DFT results

Compound; Space group; System; Method; Remark; Workfunction [eV]; measured
Ir(111) surface alloy with 25 at.% Ni in the outermost layer; -; -; r2SCAN+rVV10; "the slab's magnetism may be an artefact; the added element's arrangement is assumed"; 5.5; -
Al3Sc(211) surface; Pm-3m; outer planes as cut: Al2/AlSc/Al2/AlSc at depths of 0.0/0.8/1.7/2.5 Å; rev-vdW-DF2; not checked against measurements; 4.3; -
WSi2; -; (1 1 -1) surface, C11b structure, unreconstructed, vicinal to (110), second lowest-energy edge termination in PBEsol at midway chemical potentials, whose least coordinated atom is Si with 5 neighbours, stoichiometric; RPBE on rescaled PBEsol geometries; not checked against measurements; 4.4; -
Mo5Si3(110) surface; I4/mcm; outer planes as cut: Si/Mo2/Si2/Mo2 at depths of 0.0/0.1/1.1/2.1 Å, axes: 9.7 × 9.7 × 4.9 Å; optB88-vdW//rev-vdW-DF2; not checked against measurements; 4.7; -
HfSi(001) surface; Pnma; outer planes as cut: Hf/Si/Si/Hf at depths of 0.0/0.1/1.2/1.3 Å, axes: 6.9 × 3.8 × 5.2 Å; rev-vdW-DF2; not checked against measurements; 4.1; -
Cu(100) under 3% of biaxial tension; -; -; r2SCAN+rVV10; -; 4.5; -
NbAl3(103) surface; I4/mmm; outer planes as cut: Nb/Al/Al/Al at depths of 0.0/0.6/1.2/1.7 Å, axes: 3.8 × 3.8 × 8.6 Å; r2SCAN+rVV10//rev-vdW-DF2; not checked against measurements; 3.5; -
Al(110) surface; Fm-3m; 15.5 Å thick slab, relaxed (1×1) surface, cleaved between atomic layers 1.41 Å apart; r²SCAN; -; 4.0; work function = 4.28 eV (fcc, (110) face)
TiN(332) surface; Fm-3m; unreconstructed vicinal with (111) terraces ending in N, minimum-energy edge termination in PBEsol with chemical potentials halfway between their limits, least coordinated site 3-coordinate N, 0.67 N missing per repeat compared with bulk and terraces; LDA on rescaled PBEsol geometries; not checked against measurements; 5.9; TiN (Fm-3m): work function = 3.74 eV
Mo(301) surface; Im-3m; stepped surface with (100) terraces, unreconstructed; LDA on rescaled PBEsol geometries; not checked against measurements; 4.2; Mo (Im-3m): work function = 4.28 eV (contact potential)
Ru(0001) surface; P6_3/mmc; -; RPBE//rev-vdW-DF2; not checked against measurements; 4.8; Ru (hcp, P63/mmc): work function = 5.4 eV (single crystal, (0001) face)
Rh2Si(100) surface; Pnma; outer planes as cut: Si/Rh/Rh/Rh at depths of 0.0/0.3/1.1/1.3 Å, axes: 5.5 × 3.9 × 7.4 Å; rev-vdW-DF2; not checked against measurements; 4.9; -
PdAl; P213; (201) surface, outer planes as cut: Al/Al/Al/Pd at depths of 0.0/0.4/0.7/0.9 Å; optB88-vdW//rev-vdW-DF2; not checked against measurements; 4.5; -
two layers of pseudomorphic Ru on Pt(111); -; -; RPBE; the added element's arrangement is assumed; 4.5; -
IrSi; Pnma; (001) surface, outer planes as cut: Ir/Si/Si/Ir at depths of 0.0/0.9/1.7/2.6 Å, axes: 5.6 × 3.3 × 6.3 Å; RPBE//rev-vdW-DF2; not checked against measurements; 4.7; IrSi (Pnma): work function = 5.08 eV (photoemission in UHV)
Ta(210) surface; Im-3m; stepped surface with (110) terraces, unreconstructed; LDA on rescaled PBEsol geometries; not checked against measurements; 4.3; Ta (bcc, Im-3m): work function = 4.1 eV (average apparent electron work function)